| compound | symmetry | system | theory | result | measured |
|---|---|---|---|---|---|
| PtNi₃Ge₂Si₂ | Pm | -0.5% uniaxial strain along [010] | SevenNet-0 (machine-learned potential) | volume 14 Å³ per atom | - |
| Sr₂TiRuO₆ | I4/m | - | vdW-DF | volume 13 Å³ per atom | - |
| InSc₂BN₄ | Cm | - | r2SCAN | conduction-band effective mass 0.21 m_e | - |
| 2H-ScCuO₂ | - | +1.6% biaxial strain in the (0001) plane | PET-OMat-S (machine-learned potential) | volume 13 Å³ per atom | unstrained ScCuO2 (P63/mmc): volume = 12.79 Å³/atom (250 K, diffraction) |